Computed values

We ran SevenNet-l3i5 (machine-learned potential) on Cu3Au-type Ag3In and found that its longitudinal wave speed c_L in a polycrystal is 3.067 km/s, its transverse acoustic velocity v_T in polycrystalline form is 0.951 km/s and its Debye temperature derived from elastic moduli is 120.7 K.
When L12 TiPd3 (space group Pm-3m, no. 221) is calculated with EAM (force field), the longitudinal wave speed c_L in a polycrystal is 4.401 km/s, the transverse acoustic velocity v_T in polycrystalline form is 1.871 km/s and the Debye temperature derived from elastic moduli is 251.4 K.
We ran GFN1-xTB (tight binding) on Ag (space group Fm-3m, no. 225) and found that its longitudinal wave speed c_L in a polycrystal is 3.914 km/s, its transverse acoustic velocity v_T in polycrystalline form is 1.591 km/s and its Debye temperature derived from elastic moduli is 201.3 K. In the lab, Ag (Fm-3m) shows a longitudinal speed of sound of 3.7 km/s (isotropic material), a transverse speed of sound of 1.59 km/s (293 K, isotropic solid) and a Debye temperature of 215 K (fcc).
We ran PET-OMat-S (machine-learned potential) on ScAl2 (space group Fd-3m, no. 227) (cell parameters taken from ScCo2) and found that its longitudinal wave speed c_L in a polycrystal is 10.59 km/s, its transverse acoustic velocity v_T in polycrystalline form is 6.179 km/s and its Debye temperature derived from elastic moduli is 854.5 K.
We ran DFT-PBEsol on SrCa (space group R-3m, no. 166) and found that its longitudinal wave speed c_L in a polycrystal is 3.140 km/s, its transverse acoustic velocity v_T in polycrystalline form is 1.655 km/s and its Debye temperature derived from elastic moduli is 153.8 K.
When rock-salt ScAs (space group Fm-3m, no. 225) is calculated with SevenNet-0 (machine-learned potential), the longitudinal wave speed c_L in a polycrystal is 5.008 km/s, the transverse acoustic velocity v_T in polycrystalline form is 2.511 km/s and the Debye temperature derived from elastic moduli is 305.2 K.
When rock-salt GeSe (space group Fm-3m, no. 225) is calculated with MACE-MPA-0 (machine-learned potential), the longitudinal wave speed c_L in a polycrystal is 4.384 km/s, the transverse acoustic velocity v_T in polycrystalline form is 2.448 km/s and the Debye temperature derived from elastic moduli is 286.6 K.
When β-Co is calculated with SevenNet-l3i5 (machine-learned potential), the longitudinal wave speed c_L in a polycrystal is 4.530 km/s, the transverse acoustic velocity v_T in polycrystalline form is 2.654 km/s and the Debye temperature derived from elastic moduli is 394.7 K. In experiments on it, the Debye temperature is 410 K (cubic). In experiments on Co (P63/mmc), the longitudinal speed of sound is 5.732 km/s. In experiments on Co (fcc + hcp), the transverse speed of sound is 2.98 km/s (polycrystal, cast, mixed 33% fcc and 67% hcp).
When Li4FeF7 (space group F-43m) is calculated with SevenNet-0 (machine-learned potential), the longitudinal wave speed c_L in a polycrystal is 5.226 km/s, the transverse acoustic velocity v_T in polycrystalline form is 2.382 km/s and the Debye temperature derived from elastic moduli is 343.8 K.
When rock-salt GeS (space group Fm-3m, no. 225) is calculated with DFT (LDA), the longitudinal wave speed c_L in a polycrystal is 5.701 km/s, the transverse acoustic velocity v_T in polycrystalline form is 3.465 km/s and the Debye temperature derived from elastic moduli is 431.1 K.
When C15 ZrFe2 (space group Fd-3m) is calculated with SevenNet-0 (machine-learned potential), the longitudinal wave speed c_L in a polycrystal is 5.333 km/s, the transverse acoustic velocity v_T in polycrystalline form is 2.645 km/s and the Debye temperature derived from elastic moduli is 361.7 K. As measured, it has a longitudinal speed of sound of 5.674 km/s (polycrystal, 99.1% dense, ultrasonic), a transverse speed of sound of 3.142 km/s (polycrystal, 99.1% dense, ultrasonic) and a Debye temperature of 432 K (polycrystal, from elastic constants, from sound velocities).
When GeZrO3 (space group Pm-3m) is calculated with SevenNet-l3i5 (machine-learned potential), the longitudinal wave speed c_L in a polycrystal is 6.743 km/s, the transverse acoustic velocity v_T in polycrystalline form is 3.310 km/s and the Debye temperature derived from elastic moduli is 456.8 K.
We ran PET-OMat-S (machine-learned potential) on L12 Ni3Pt and found that its longitudinal wave speed c_L in a polycrystal is 5.058 km/s, its transverse acoustic velocity v_T in polycrystalline form is 2.645 km/s and its Debye temperature derived from elastic moduli is 383.6 K.
When TiFeSb (space group F-43m) is calculated with SevenNet-0 (machine-learned potential), the longitudinal wave speed c_L in a polycrystal is 5.199 km/s, the transverse acoustic velocity v_T in polycrystalline form is 2.596 km/s and the Debye temperature derived from elastic moduli is 335.9 K.
When Cu3As (space group Pm-3m, no. 221) is calculated with PET-OMAD-S (machine-learned potential), the longitudinal wave speed c_L in a polycrystal is 4.419 km/s, the transverse acoustic velocity v_T in polycrystalline form is 1.979 km/s and the Debye temperature derived from elastic moduli is 285.4 K.
We ran PET-OMat-S (machine-learned potential) on La2MnFeO6 (space group Fm-3m, no. 225) and found that its longitudinal wave speed c_L in a polycrystal is 5.271 km/s, its transverse acoustic velocity v_T in polycrystalline form is 2.841 km/s and its Debye temperature derived from elastic moduli is 411.1 K.
We ran MACE-MPA-0 (machine-learned potential) on alpha-Fe and found that its longitudinal wave speed c_L in a polycrystal is 6.570 km/s, its transverse acoustic velocity v_T in polycrystalline form is 3.563 km/s and its Debye temperature derived from elastic moduli is 518.4 K. When Fe (Im-3m) is measured, the longitudinal speed of sound is 5950 m/s (polycrystal, electrolytic), the transverse speed of sound is 3.24 km/s (α, 298 K) and the Debye temperature is 453 K (calorimetric, fit to whole heat capacity curve).
When ReSTe (space group F-43m, no. 216) is calculated with DFT-PBEsol, the longitudinal wave speed c_L in a polycrystal is 3.963 km/s, the transverse acoustic velocity v_T in polycrystalline form is 2.259 km/s and the Debye temperature derived from elastic moduli is 270.9 K.
We ran SevenNet-l3i5 (machine-learned potential) on Pb2CrReO6 (space group Fm-3m, no. 225) and found that its longitudinal wave speed c_L in a polycrystal is 4.463 km/s, its transverse acoustic velocity v_T in polycrystalline form is 2.166 km/s and its Debye temperature derived from elastic moduli is 310.5 K.
We ran DFT-PBEsol on Zr (space group Fm-3m) and found that its longitudinal wave speed c_L in a polycrystal is 4.547 km/s, its transverse acoustic velocity v_T in polycrystalline form is 2.219 km/s and its Debye temperature derived from elastic moduli is 263.8 K. In the lab, Zr (P63/mmc) shows a longitudinal speed of sound of 4.65 km/s (polycrystal, 293 K). In the lab, Zr (hexagonal, P63/mmc) shows a transverse speed of sound of 2250 m/s (298 K). In the lab, Zr (phase not stated) shows a Debye temperature of 291 K (calorimetric, from low-temperature heat capacity).
We ran PET-MAD-S 1.6 (machine-learned potential) on Na2CdGe (space group F-43m, no. 216) and found that its longitudinal wave speed c_L in a polycrystal is 3.535 km/s, its transverse acoustic velocity v_T in polycrystalline form is 1.989 km/s and its Debye temperature derived from elastic moduli is 238.0 K.
We ran PET-OMat-S (machine-learned potential) on Ti4Ir7Ge6 (space group Im-3m) and found that its longitudinal wave speed c_L in a polycrystal is 4.984 km/s, its transverse acoustic velocity v_T in polycrystalline form is 2.621 km/s and its Debye temperature derived from elastic moduli is 350.2 K.
We ran DFT (LDA) on zinc-blende HgSe and found that its longitudinal wave speed c_L in a polycrystal is 3.058 km/s, its transverse acoustic velocity v_T in polycrystalline form is 1.336 km/s and its Debye temperature derived from elastic moduli is 148.0 K. Experiment gives it a Debye temperature of 151 K (zincblende, from elastic constants, low-temperature limit).
We ran GFN1-xTB (tight binding) on GaPt7 (space group Fm-3m, no. 225) and found that its longitudinal wave speed c_L in a polycrystal is 3.266 km/s, its transverse acoustic velocity v_T in polycrystalline form is 0.602 km/s and its Debye temperature derived from elastic moduli is 80.46 K.
We ran PET-OMat-S (machine-learned potential) on TaIr3 (space group Pm-3m) (on the lattice of ZrIr3) and found that its longitudinal wave speed c_L in a polycrystal is 5.004 km/s, its transverse acoustic velocity v_T in polycrystalline form is 2.979 km/s and its Debye temperature derived from elastic moduli is 391.8 K.
We ran PET-OMat-S (machine-learned potential) on W2CoSi (space group F-43m) and found that its longitudinal wave speed c_L in a polycrystal is 4.843 km/s, its transverse acoustic velocity v_T in polycrystalline form is 2.029 km/s and its Debye temperature derived from elastic moduli is 283.7 K.
When Sr2HfGeO6 (space group Fm-3m) is calculated with MACE-MPA-0 (machine-learned potential), the longitudinal wave speed c_L in a polycrystal is 6.589 km/s, the transverse acoustic velocity v_T in polycrystalline form is 3.813 km/s and the Debye temperature derived from elastic moduli is 541.3 K.
When Au4In5Ga3 (space group P-43m, no. 215) is calculated with MACE-MPA-0 (machine-learned potential), the longitudinal wave speed c_L in a polycrystal is 2.844 km/s, the transverse acoustic velocity v_T in polycrystalline form is 1.225 km/s and the Debye temperature derived from elastic moduli is 144.5 K.
We ran PET-OMAD-S (machine-learned potential) on Na3AsSe4 (space group I-43m, no. 217) (cell parameters taken from Na3PSe4) and found that its longitudinal wave speed c_L in a polycrystal is 3.049 km/s, its transverse acoustic velocity v_T in polycrystalline form is 1.528 km/s and its Debye temperature derived from elastic moduli is 177.8 K.
When In2GaP3 (space group Cm) is calculated with DFT-PBE, the longitudinal wave speed c_L in a polycrystal is 5.006 km/s, the transverse acoustic velocity v_T in polycrystalline form is 2.832 km/s and the Debye temperature derived from elastic moduli is 322.9 K.
We ran MACE-MPA-0 (machine-learned potential) on CaLaNi2O6 (space group Fm-3m, no. 225) and found that its longitudinal wave speed c_L in a polycrystal is 6.268 km/s, its transverse acoustic velocity v_T in polycrystalline form is 3.486 km/s and its Debye temperature derived from elastic moduli is 514.8 K.
We ran MACE-MPA-0 (machine-learned potential) on B1 HfN and found that its longitudinal wave speed c_L in a polycrystal is 5.758 km/s, its transverse acoustic velocity v_T in polycrystalline form is 3.061 km/s and its Debye temperature derived from elastic moduli is 449.3 K. Measurements on it find a Debye temperature of 291 K (NaCl type, 298 K, diffraction, X-ray Debye-Waller factors).